NaAgAl2S2Te2 [C2]
functional: PBEsol
energy of formation: -0.70 eV/atom

Mg2CdO3 [P-3m1], -1.6% equibiaxial strain in (10-10)
functional: LDA
energy relative to the unstrained cell: 5.740 meV/atom
mean in-plane stress, positive in tension: -5.684 GPa

AuGeTe4 [C2/m], -2.4% equibiaxial strain in (010)
functional: MACE-MPA-0 (machine-learned potential)
volume: 27.1 Å³/atom

MgZn3SeTe3 [R3m]
functional: PET-MAD-S 1.6 (machine-learned potential)
lowest optical phonon at the zone centre (negative if imaginary): 32.56 cm⁻¹

SrCo2GeP [I4mm]
functional: r2SCAN
density of states within about 0.2 eV of the Fermi level: 0.462 states/eV per atom
Drude plasma energy (mean over directions): 3.431 eV
Drude plasma energy (in the basal plane): 3.779 eV
Drude plasma energy (along c): 2.599 eV
resistivity times mean free path, ρλ (mean over directions): 18.44 10⁻¹⁶ Ω m²
resistivity times mean free path, ρλ (in the basal plane): 15.68 10⁻¹⁶ Ω m²

LaScO3 [R-3], cell parameters taken from LaLuO3
functional: r2SCAN
lowest optical phonon at the zone centre (negative if imaginary): 107.7 cm⁻¹
mean electronic relative permittivity: 4.344
long-wavelength refractive index (mean over directions): 2.084
birefringence (extraordinary less ordinary index): -0.061
experimental value: LaScO3 (Pnma): refractive index = 2.15 (film, ellipsometry at 400 nm)

Ga2AlP2Sb [Cm], cell parameters taken from Ga2AlP2As
functional: HSEsol
calculated band gap: 1.20 eV

Mg4ZnS3Se2 [Cm]
functional: r2SCAN
mean electron mass: 0.24 m_e